DFT results

SiBr$_4$ (I-43m, cubic) (under 2 GPa) was studied in PET-MAD-S 1.6+D3(BJ) (machine-learned potential), where its volume equals 32 Å^3/atom. When SiBr4 (P21/c) at ambient pressure is measured, the volume is 33.91 Å³/atom (147 K, diffraction).

Within DFT-PBEsol, Ru$_2$CoPt$_4$Ti (P4/mmm, tetragonal) (remark: not the ground state) is found to have a volume of 14 Å^3/atom.